DFT results

In the lab, GaAl2N3 (alloy, P63mc) shows a band gap of 4.87 eV (film, optical transmittance and reflectance). GaAl$_2$N$_3$ (P2) was studied in PBEsol+D3, where its calculated largest gap near E$_F$ equals 3.229 eV and its calculated occupied-unoccupied gap equals 3.229 eV. Within PBE+D3(BJ), a scandium-for-tantalum substitution (ScTa) in TaMoS$_3$Se (P3m1) (1 in every 4 substituted) is found to have a density of states within about 0.4 eV of the Fermi energy of 0.276 states/eV per atom. ordered Sn$_{0.125}$Si$_{0.375}$Ge$_{0.5}$ (P-43m) was studied in HSE06@PBE, where its calculated largest gap near E$_F$ equals 0.747 eV and its calculated occupied-unoccupied gap equals 0.747 eV. Experimentally, NiB (Cmcm) has a formation enthalpy of -46 kJ/mol (quoted from thermochemical reference data). Within GGA-PBEsol, CrB-type NiB is found to have a ΔE$_f$ of -0.30 eV per atom. A tin-for-gallium substitution (SnGa) (site 2 of 2) in InGa$_2$N$_3$ (P6$_3$mc) (1 in every 12 substituted) was studied in GGA-PBEsol, where its substitution energy E$_{sub}$ equals 1.92 eV. Within HSE06@PBE, an atomically thin sheet of ordered AlSe$_{0.5}$S$_{0.5}$ (P-3m1) (layer count 3) is found to have a calculated E$_g$ of 2.23 eV. A bromine-for-sulfur substitution (BrS) (next to 2 Si) in ordered Sn$_{0.5}$Si$_{0.5}$S$_2$ (P-4m2) (1 in every 16 substituted) was studied in PBE+D3(BJ) (remark: doubtful), where its total spin moment m$_s$ of the cell equals 0.332 μB and its largest atomic spin magnetic moment equals 0.046 μB. Within r²SCAN, L10 PdPt (P4/mmm) (remark: doubtful) is found to have a density of states within about 0.4 eV of the Fermi energy of 1.489 states/eV per atom. Within rSCAN, BC8 Ge is found to have a density of states within about 0.2 eV of the Fermi energy of 0.153 states/eV per atom. As substituting for Sn in ThPdSn (F-43m) (12.5% As) was studied in r²SCAN, where its lattice constant a equals 6.755 Å, its average distance from the dopant site to its 4 nearest neighbors equals 2.993 Å and its atomic volume change ΔΩ/Ω$_0$ equals -1.086 %. Within GGA-PBEsol, HfTiN2 (C2/m) is found to have a minimum distance between any two atoms of 2.135 Å. Within GGA-PBEsol, 4H-SiC(10-10) surface (hydrogen-terminated film, 5.3 Å thick) is found to have an E$_{vac}$ − E$_{VBM}$ of 5.10 eV. TaMnGe$_4$(100) surface (C2/m) (slab thickness = 4.1 Å) was studied in GGA-PBEsol, where its surface energy γ equals 1.26 J/m². A neutral copper vacancy defect (VCu) in chalcopyrite CuGaS$_2$ (I-42d) (32-atom supercell) was studied in r²SCAN, where its mean outward NN displacement Δr around the defect equals -0.067 Å and its maximum change in position of a host atom equals 0.075 Å. ordered Mg$_{0.4}$Cd$_{0.2}$Hg$_{0.4}$S$_{0.4}$Te$_{0.6}$(010) surface (Cm) (slab thickness = 6.5 Å) was studied in r²SCAN, where its calculated minimum direct band gap equals 2.096 eV. Experiment gives Bi2Te3 (R-3m) an ionisation energy of 5.3 eV (photoemission threshold). A sheet of Bi2Te3 (R-3m) (2 layers) was studied in HSE, where its E$_{vac}$ − E$_{VBM}$ equals 5.22 eV. O substituting for N (next to 3 Al and 3 Y) in YAl2N3 (P21/m) (1 in 12) was studied in r²SCAN, where its calculated largest gap near E$_F$ equals 1.959 eV and its calculated occupied-unoccupied gap equals 0.000 eV. ordered Cd$_{0.75}$Hg$_{0.25}$Se$_{0.25}$Te$_{0.75}$ (R3m) was studied in PET-MAD-S 1.6 (machine-learned potential), where its ΔE$_f$ equals -0.51 eV per atom. Within GFN1-xTB (tight binding), Co$_6$NiPtSi$_8$ (R3) is found to have a mean atomic volume of 12.1 Å3/atom. Within GGA-PBEsol, ordered PbMo$_{0.5}$W$_{0.5}$O$_4$ (I-4) (remark: doubtful: it relaxed to a cell whose proportions differ from the given one's by over 8%) is found to have a calculated largest gap near E$_F$ of 2.719 eV and a calculated occupied-unoccupied gap of 2.719 eV. tetragonal CsO$_2$(001) surface (slab thickness = 10.7 Å) was studied in r²SCAN (remark: doubtful: it includes the strain energy of another functional's geometry), where its surface energy γ equals 0.13 J/m². Measurements on MnTiO3 (R-3) find an ordered moment of 4.55 μB (powder, for Mn, 4.2 K, neutron diffraction). pyrophanite (MnTiO$_3$) was studied in GGA-PBE (remark: not the ground state), where its largest atomic spin magnetic moment equals 4.215 μB. Within GGA-PBE, a (110) surface slab of ordered Sc$_{0.5}$In$_{0.5}$N (~9 Å slab cut parallel to {100} of the cubic parent structure, with Al occupying the outermost Sc sites) is found to have an E$_{vac}$ − E$_{VBM}$ of 4.31 eV. HfTiWVO$_8$ (Pm) was studied in GGA-PBEsol, where its net spin moment equals 0.18 μB per atom. Within GGA-PBE, FeCoB$_2$(100) surface (Pmn2$_1$) (slab thickness = 7.5 Å) is found to have a density of states within about 0.2 eV of the Fermi energy of 0.607 states/eV per atom, a spin polarisation in the vicinity of the Fermi level of -47.35 % and a largest atomic spin magnetic moment of 1.972 μB. GaAl$_2$As$_3$(11-20) surface (P3m1) (slab thickness = 10.0 Å) was studied in GGA-PBE, where its E$_{vac}$ − E$_{CBM}$ equals 4.45 eV. Within PET-OMAD-S+D3(BJ) (machine-learned potential), ordered Sb$_2$Se$_{1.5}$Te$_{1.5}$ (C2/m) is found to have a ΔE$_f$ of -0.18 eV per atom. Within GGA-PBEsol, a neutral gallium vacancy defect (VGa) (site 1 of 2) in defect chalcopyrite CdGa$_2$Se$_4$ (I-4) (35-atom supercell) (remark: doubtful) is found to have a total spin moment m$_s$ of the cell of 1 μB. A neutral tantalum vacancy defect (VTa) in TaWMo$_2$ (Fm-3m) (32-atom supercell, elemental reference states) was studied in r2SCAN+rVV10 (remark: doubtful: it includes the strain energy of another functional's geometry), where its ΔE$_f$ equals 4.39 eV. MoSeS (C2/m) was studied in optB86b-vdW (remark: doubtful: it includes the strain energy of another functional's geometry), where its ΔE$_f$ equals -0.87 eV per atom. An atomically thin sheet of VNi$_3$Te$_8$ (C2/m) (layer number N = 1) was studied in HSE, where its largest atomic spin magnetic moment equals 1.935 μB. Experiment gives AlPt (P213) a formation enthalpy of -47.95 kcal/mol (298 K). Within GGA-PBE, B2 AlPt (Pm-3m) (remark: doubtful: it includes the strain energy of another functional's geometry) is found to have a ΔE$_f$ of -0.90 eV per atom.